First-principles data

## Ba3Sr2CaO6 (barium strontium calcium oxide) (space group C2, monoclinic)
rigid-ion Morse (force field) results
vt (polycrystal): 2.563 km s⁻¹
Debye temperature from elastic constants: 323.0 K

## intermetallic Ba2PtZn3Ga4 (space group P-4m2, tetragonal)
SOGGA11 results
D(E) averaged from about 0.4 eV below to about 0.4 eV above EF: 0.479 states/eV per atom

## Pb7S2Se2Te3 (space group P-1, triclinic), neutral vacant Pb site (next to 2 Se and 4 Te), 28-atom supercell, referenced to the pure elements
SOGGA results
remark: doubtful: it includes the strain energy of another functional's geometry
E_form: 2.25 eV

## TlFeS2 (space group C2/m)
r²SCAN results
remark: not the ground state; doubtful
cell volume per atom: 22.1 Å³ per atom
experiment: volume = 23.69 Å³/atom (diffraction)

## intermetallic Ti5AuIn4 (space group P4/mmm, tetragonal), neutral interstitial H atom, 40-site supercell
r²SCAN results
largest atomic shift in the host crystal: 0.150 Å

## BiSeBr (space group P3m1, trigonal), two-dimensional crystal, 1 ML
sX-LDA results
computed VBM–CBM gap: 1.95 eV
experiment: bulk BiSeBr (Pnma): optical gap = 1.54 eV (light polarised E perpendicular to c)

## YWN3 (yttrium tungsten nitride) (space group Pmc2_1, orthorhombic), (010) slab, film 17.7 angstroms in thickness
DFT-LDA results
computed minimum vertical band gap: 1.705 eV

## AlB2-type VB2, S substitutional on B, 1 of 16 replaced
DFT-LDA results
remark: doubtful: it includes the strain energy of another functional's geometry
substitution energy E_sub: 5.12 eV

## TaNb2Si2 (space group P4/mbm)
GGA-PBEsol results
D(E) averaged from about 0.4 eV below to about 0.4 eV above EF: 0.557 states/eV per atom

## intermetallic TaNb2W3 (space group P4/mmm, tetragonal)
GGA-PBEsol results
cell volume per atom: 16.5 Å³ per atom

## ordered Cd0.8Zn0.2Se0.8Te0.2 (space group C2, monoclinic)
r²SCAN results
cell volume per atom: 28.7 Å³ per atom

## Ca6Mg2N (calcium magnesium nitride) (space group Fm-3m, cubic), (111) slab, film 17.7 angstroms in thickness
HSE results
WF: 3.28 eV

## CsRbAgSb (space group P21/m), neutral Ag vacancy, 32-atom cell
GGA-PBEsol results
mean radial shift ⟨Δr⟩ of the defect's first neighbours (negative if inward): 0.047 Å
largest atomic shift in the host crystal: 0.204 Å

## Y2Sc2AlN5 (yttrium scandium aluminum nitride) (space group C2/m, monoclinic)
HSE results
computed minimum vertical band gap: 2.206 eV

## Pb5GeSe6 (space group P-62m)
HSE12s results
computed VBM–CBM gap: 0.27 eV

## Sc6InGa (space group P4/mmm), Si substituting for Ga, 1 in 4
HSE results
remark: doubtful: it includes the strain energy of another functional's geometry
substitution energy E_sub: -0.17 eV

## tetragonal Rh2CoSb, (100) slab, film 5.9 angstroms in thickness
GGA-PBEsol results
D(E) averaged from about 0.2 eV below to about 0.2 eV above EF: 1.210 states/eV per atom
spin polarization near the Fermi level: -39.43 %
largest single-site spin moment (m_max): 1.601 μ_B

## WMoSi3C5 (space group R3m), B substituting for C (next to 1 Mo and 3 Si), 1 in 20
HSE results
remark: doubtful: it includes the strain energy of another functional's geometry
substitution energy E_sub: 1.10 eV

## ScGe2 (scandium germanide) (space group C2/c, monoclinic), Si substitutional on Ge (site 2 of 3), 1 of 32 replaced
GGA-PBEsol results
substitution energy E_sub: 0.11 eV

## ordered Hg0.5Zn0.5S0.5Te0.5 (space group P2, monoclinic)
r2SCAN+D3(BJ)-ATM results
enthalpy of formation: -0.35 eV/atom

## ordered BiSbSe1.5Te1.5 (space group P2/m, monoclinic), two-dimensional crystal, 1 ML
HISS+SOC results
electron affinity χ: 5.11 eV

## MnGaGe (manganese gallium germanide) (space group I4/mmm, tetragonal), (001) slab, film 23.0 angstroms in thickness
GGA-PBEsol results
total magnetic moment per atom: 0.61 μB/atom

## RbAuO (rubidium gold oxide) (space group I4/mmm, tetragonal)
GGA-PBEsol results
cell volume per atom: 23.5 Å³ per atom

## intermetallic CoAl3 (space group Cmcm, orthorhombic), neutral vacant Al site (13-fold site), 24-atom cell, Co-rich growth conditions
DFT-LDA results
remark: doubtful: it includes the strain energy of another functional's geometry
E_form: 1.33 eV